crystal  symmetry  system  experiment  method  remark  result
ThCr2Si2C  P4/mmm  (001) surface  -  DFT-r2SCAN  -  H adsorption energy (r2SCAN) -0.63 eV; S adsorption energy (r2SCAN) -2.99 eV; r2SCAN adsorption energy of H relative to that of S 2.36 eV
orthorhombic MgAl2SiN4  Pmn21, #31  (100) face  -  DFT-r2SCAN  from the mean of two faces 0.8 eV apart  depth of the valence band maximum below the vacuum level in semilocal DFT 6.12 eV; E_vac − E_CBM (semilocal DFT) 1.21 eV
hexagonal CaY5In3  P63/mcm, #193  (10-10) face  -  DFT-r2SCAN  -  surface energy γ 0.9 J m⁻²
hexagonal TaRu3  P-6m2, #187  carbon in an interstitial position (C_i)  -  DFT-r2SCAN  -  binding energy of a single interstitial C atom 0.11 eV; relaxation volume Ω_rel of an interstitial carbon atom 6.7 Å3; total magnetic moment of the cell with one extra C atom relative to the pristine cell 0.00 μB
monoclinic Li2SnS3  C2/c, #15  -  -  r2SCAN+rVV10  -  elongation of the equilibrium crystal shape 1; ECS flatness 1.11; relative area of the most exposed facet family in the Wulff construction 41 %; area-weighted mean surface energy from the Wulff construction 0.548 J m⁻²; nanoparticle formation energy (size 5 nm) -0.986 eV per atom; Wadell sphericity of the Wulff polyhedron 0.90
orthorhombic ordered MgTe0.75Se0.25  Pmn21, #31  -  -  DFT-HSE06  -  calculated E_g 3.3 eV
perovskite barium metastannate  -  neutral oxygen monovacancy (V_O)  -  r2SCAN with the RPA's correction  -  O vacancy formation energy with RPA correction 4.73 eV
monoclinic Ba2Mg15Al2  C2/m, #12  (110) face  -  r2SCAN+rVV10  -  vacuum work function 3.4 eV
orthorhombic Pr2InTe  Cmcm, #63  -  -  r2SCAN+rVV10  -  theoretical density 6.81 g cm⁻³; ΔE vs. competing phases -12 meV atom⁻¹; electronic density of states at the Fermi level N(E_F) 0.51 per eV per atom
orthorhombic silver metaniobate (AgNbO3)  Cmcm, #63  -  AgNbO3 (phase not stated): band gap 2.9 eV  DFT-HSE06  -  calculated E_g 2.4 eV
TiMoN2  Pmmn  -  -  DFT-r2SCAN  -  volume 10 Å3/atom
rhombohedral Bi3AsTe6  R3m, #160  -  -  DFT-HSE06  -  calculated direct gap E_g^dir 0.68 eV
AuCu3-type YIn3  Pm-3m, #221  -  volume 24.33 Å³/atom (diffraction)  DFT (LDA)  -  volume 23 Å3/atom
CdAu2GeSe2S2  C2  -  -  r2SCAN+rVV10  -  magnetic moment 0.0 μB/atom
tetragonal Cu3AsTe4  I-42m, #121  -  -  DFT-r2SCAN  -  volume 26 Å3/atom
tetragonal Cu2MgSiSe4  I-42m, #121  -  -  DFT-r2SCAN  -  formation energy per atom -0.6 eV per atom
triclinic Cd8Zn3PtTe12  P1, #1  no spin  -  r2SCAN+rVV10  -  formation energy per atom -0.4 eV per atom
tetragonal ZrCuGe2  P4/nmm, #129  -  -  DFT-r2SCAN  -  formation energy per atom -0.5 eV per atom
LuBi15O24  P1  (12-1) surface  -  DFT-r2SCAN  -  surface energy γ 0.3 J m⁻²
rhombohedral AlVO3  R3c, #161  -  -  r2SCAN+U  -  magnetic moment 0.4 μB/atom
B2 MgAg  -  -  -  r2SCAN with the RPA's correction  -  mean energy of a vacancy set including the random-phase approximation correction 1.04 eV
Hg8Cd3WTe12  P1  -  -  r2SCAN+rVV10  -  G 10 GPa; tensile modulus 28 GPa
orthorhombic CaNi5As2  Immm, #71  -  -  DFT-r2SCAN  -  G 58 GPa; tensile modulus 152 GPa
orthorhombic ScGa  Cmcm, #63  -  -  DFT-HSE06  -  calculated E_g 0.0 eV
orthorhombic Sc5GaTe4  Cmcm, #63  -  -  r2SCAN+rVV10  -  formation energy per atom -1.2 eV per atom
cubic Ag26HgF27  Fm-3m, #225  (100) face  -  DFT-r2SCAN  -  vacuum work function 4.9 eV
MgTi3Co4  R-3m  (0001) surface  -  RPBE  on the Co side of (0001), with the saddle 0.36 eV below the gas  dissociative adsorption barrier of gas-phase N2 (RPBE) 0.00 eV
cubic Ba8LaZr7O24  Pm-3m, #221  -  -  r2SCAN0  -  volume 15 Å3/atom
WN2  Fd-3m  -  -  DD-r2SCANH with spin-orbit coupling  -  DD-r2SCANH minimum direct gap minus fundamental gap 0.00 eV
tetragonal PuHgBi2  P4/nmm, #129  -  -  DFT-r2SCAN  -  volume 28 Å3/atom
orthorhombic Ir3Sn4  Pnma, #62  -  -  DFT-PBEsol  -  G 56 GPa; tensile modulus 149 GPa
hexagonal Y2InN  P63/mmc, #194  -  -  DFT-r2SCAN  -  theoretical density 6.00 g cm⁻³; ΔE vs. competing phases 100 meV atom⁻¹; cohesive energy E_c 5.06 eV per atom; electronic density of states at the Fermi level N(E_F) 0.53 per eV per atom